Benchmark for C2H8N2S2Zn2 (Pbca)

Volume. Calculations give 10.39 Å³/atom with r2SCAN+rVV10. In the lab it is 10.70 Å³/atom (295 K, diffraction).